Simulation summary

Pt<sub>4</sub>Ag<sub>3</sub>Sn (#139), (110) biaxial strain, ε<sub>∥</sub> = +2.4%, ε<sub>⊥</sub> = 0 | AM05 | calculated band gap: 0.0 eV
Ag<sub>4</sub>InGa<sub>5</sub> (#8) | SOGGA | average volume per atom: 19 A^3/atom
MgLa<sub>2</sub>TaO<sub>6</sub> (#148) | mBEEF (remark: doubtful: a missing or small moment may come from starting with too little spin, or none) | density of electronic states g(E) within roughly 0.2 eV on either side of the Fermi level: 0.430 states/eV per atom
tetragonal tungsten bronze K<sub>3</sub>Li<sub>2</sub>Nb<sub>5</sub>O<sub>15</sub> (#127), (110) plane strained biaxially by +3% | PBEsol | hole effective mass m<sub>h</sub>* harmonically averaged over directions: 1.998 m0 | E<sub>strain</sub>: 25.24 meV/atom | average in-plane normal stress (+ tensile, − compressive): 10.09 GPa
Ti<sub>2</sub>NbNi<sub>3</sub> (#38) | PET-OMat-S (machine-learned potential) | average volume per atom: 14 A^3/atom
CoPt<sub>5</sub> (#123) | EAM (force field) (remark: without LO-TO splitting) | highest Γ-point phonon frequency: 233 cm⁻¹
K7Ag5Sb4O16 (P2) | r²SCAN | average volume per atom: 15 A^3/atom
LaIrSbO<sub>6</sub> (#149), lattice fixed to that of LaTaSbO<sub>6</sub> | r²SCAN | mean nearest-neighbour distance: 2.083 Å | average nearest-neighbor distance at the 6-coordinate Ir site: 2.038 Å
La<sub>3</sub>Sc<sub>3</sub>P<sub>2</sub>As<sub>3</sub>Sb (#8) | PBEsol | average nearest-neighbor distance at the 6-coordinate La site: 2.968 Å
LiVPtCd (F-43m) | HSE12+SOC | calculated E<sub>g</sub>^dir: 0.714 eV | hole effective mass m<sub>h</sub>* harmonically averaged over directions: 0.358 m0
K2BaMnV2O8 (P-3m1), -1% biaxial strain in the (11-20) plane | r²SCAN | average volume per atom: 15 A^3/atom; vs experimental value: unstrained K2BaMnV2O8 (P-3m1): volume = 15.02 Å³/atom (293 K, diffraction)
CaPb4Te5 (I4/m) | PET-OMat-S (machine-learned potential) (remark: without LO-TO splitting) | highest Γ-point phonon frequency: 146 cm⁻¹